Computed values

compound & space group & method & volume [Å³/atom] & experimental value \\
\hline
TiIrSi & Pnma & r2SCAN meta-GGA & 14.5 & - \\
NiVReO6 & P42nm & r2SCAN meta-GGA & 10.2 & - \\
Cu2TeS3 & Cc & r2SCAN meta-GGA & 20.2 & - \\
pyrochlore Lu2Ti2O7 & Fd-3m & r2SCAN meta-GGA & 11.4 & - \\
LiFeAsO4 & Pc & r²SCAN+U & 13.4 & - \\
Mg2TiNbSn2 & P-4m2 & r2SCAN meta-GGA & 21.1 & - \\
Cs3Fe8As8 & P4/mmm & r2SCAN meta-GGA & 25.3 & - \\
Sr2CrOsO6 & P21/m & r²SCAN+U & 11.9 & - \\
(C2N4Cl2)(Cl2) & P-1 & r²SCAN+D4 & 19.1 & - \\
Cs2AgFeCl6 & Cm & r²SCAN+U+rVV10 & 26.7 & - \\
NbCrSi & P-62m & r2SCAN meta-GGA & 14.7 & - \\
Ho2CuGe4O12 & P-1 & DFT (PBE) & 13.6 & volume 13.06 Å³/atom (diffraction) \\
LiSrP & P63/mmc & DFT (PBE) & 22.3 & - \\
MnFeNiAs & Cmcm & r2SCAN meta-GGA & 13.4 & - \\
NaAu3Al2 & P6/mmm & DFT (PBE) & 19.9 & - \\
KTiF3 & I4/mcm & r²SCAN+rVV10 & 14.4 & - \\